Calculated properties

* Ta$_7$Mo [No. 139], +1.5% biaxial strain in the (001) plane: DFT-r2SCAN calculated energy gap 0.00 eV
* orthorhombic germanium(II) selenide, -0.75% uniaxial strain along [010]: GW (G0W0@r2SCAN) calculated lowest direct bandgap 1.287 eV [expt.: unstrained GeSe (Pnma): smallest direct gap = 1.15 eV (single crystal, room-temperature absorption)]
* Zr (zirconium) [No. 225]: DFT-PBEsol electronic DOS in a window of about ±0.4 eV centered on the Fermi energy 1.421 states/eV per atom, G$_{Hill}$ 31.72 GPa, Hill-averaged Young's modulus 85.70 GPa, Poisson's ratio ν$_H$ in the Hill approximation 0.351, v$_L$ (polycrystal) 4.504 km/s, polycrystalline transverse sound velocity 2.159 km/s [expt.: Zr (P63/mmc): Young's modulus = 95 GPa (298 K, commercial purity); Zr (hcp, P63/mmc): Poisson's ratio = 0.33 (polycrystal, 97.6% purity, textured); Zr (hexagonal, P63/mmc): shear modulus = 33 GPa, longitudinal speed of sound = 4650 m/s, or 4.65 km/s (298 K), transverse speed of sound = 2250 m/s (298 K)]
* Sr$_3$Ag$_2$Zn$_2$Sb$_4$ [No. 164]: BLYP electronic DOS in a window of about ±0.4 eV centered on the Fermi energy 0.075 states/eV per atom
* As$_4$Te$_2$S [No. 166]: rVV10 enthalpy of formation -0.04 eV per atom
* HgSnBi$_2$ [No. 131]: DFT-r2SCAN enthalpy of formation 0.21 eV per atom
* Ni$_2$Cu$_2$InSb [No. 187]: DFT-HSE06 enthalpy of formation -0.13 eV per atom
* SrLa$_2$SnO$_6$ [No. 146], R3 order with 62% unlike pairs: mBEEF (remark: doubtful: it includes the strain energy of another functional's geometry) ΔE relative to the R3 ordered structure (71% unlike pairs) -9.519 meV per atom
* Fe5BGe2 [I4/mcm]: DFT-r2SCAN enthalpy of formation -0.01 eV per atom
* Cr$_2$NiAg [No. 123], on the lattice of Cr2NiCu: DFT-PBEsol electronic DOS in a window of about ±0.4 eV centered on the Fermi energy 0.987 states/eV per atom, largest on-site spin moment 1.456 μB, MCA energy (positive for easy-axis anisotropy) 0.019 meV per atom, MAE per unit volume (positive for easy-axis anisotropy) 0.275 MJ/m³, orbital magnetic moment μ$_L$ of the most magnetic species -0.006 μB
* CaCoF6 [R-3m], on the lattice of BaCoF6: DFT-PBEsol electronic DOS in a window of about ±0.2 eV centered on the Fermi energy 0.791 states/eV per atom, degree of spin polarisation around E$_F$ -99.98 %, largest on-site spin moment 0.748 μB
* MgAs$_2$O$_6$ [No. 162]: HSE12 calculated energy gap 5.93 eV